With DD-RSH-CAM, we obtain for GeN3NaSi (space group Cc, No. 9) a theoretical band gap by DD-RSH-CAM of 5.84 eV.
With DD-RSH-CAM, we obtain for N3SbSi3 (space group P6_3mc, No. 186) a theoretical band gap by DD-RSH-CAM of 2.72 eV.
When LaO3Sc (Pnma) is measured, the band gap is 6.0 eV (onset of optical conductivity). Calculations on orthorhombic LaO3Sc with DD-RSH-CAM yield a theoretical band gap by DD-RSH-CAM of 7.22 eV.
Calculations on BiLuO4 (space group P4/nbm, No. 125) with DD-RSH-CAM yield a theoretical band gap by DD-RSH-CAM of 3.24 eV.